Simulation summary

Task: estimate the AMSET (r2SCAN's bands fitted to HSE06's, with spin-orbit coupling) result for rhombohedral barium titanium oxide (temperature: 300, bands: hse06, carriers: holes, doping: 19).
Answer: hole POP scattering rate at room temperature (undoped crystal) 63.1 per ps

Task: estimate the r2SCAN+rVV10 result for CsGeI2Br [Pc].
Answer: net magnetization 0.00 μ_B/atom

Task: estimate the r2SCAN+rVV10 result for AsBe3P [#24].
Answer: computed electronic band gap 0.99 eV

Task: estimate the HSE06 hybrid DFT result for mercury(II) fluoride (HgF2) [#189].
Answer: computed electronic band gap 2.73 eV

Q: What does r2SCAN meta-GGA give for BPd6Tl2 [#225]?
A: The volume is 15.7 Å^3/atom.

Q: What does r2SCAN+rVV10 give for tin diiodide (SnI2) [#62]?
A: The net magnetization is 0.00 μ_B/atom.

Q: What does r2SCAN, for the best-conducting or the mean polarisation give for CaScNi2As2 [P63/mmc]?
A: The lowest plasmon resonance energy (max-conductivity or avg. polarization) is 15.57 eV.

Q: What does r2SCAN+D4 give for AgAs3Ge2 [#36]?
A: The formation enthalpy is 0.03 eV atom⁻¹.

Q: What does r2SCAN meta-GGA give for As4MgRh6 [#166]?
A: The volume is 17.0 Å^3/atom.
Experiment gives As4MgRh6 (P-6m2) a volume of 15.03 Å³/atom (diffraction).

Task: estimate the r2SCAN meta-GGA result for matlockite-type strontium fluoride chloride [#129].
Answer: crystal density 3.97 g/cm3, decomposition energy (negative if stable) -57 meV/atom and cohesive energy (E_coh) 4.93 eV atom⁻¹

Q: What does r2SCAN meta-GGA give for MoO8V2 [#8]?
A: The crystal density is 3.73 g/cm3, the decomposition energy (negative if stable) is 49 meV/atom and the cohesive energy (E_coh) is 5.71 eV atom⁻¹.

Q: What does HSE06 hybrid DFT give for Rb3Sn2O3Br [P-3m1]?
A: The computed electronic band gap is 3.15 eV.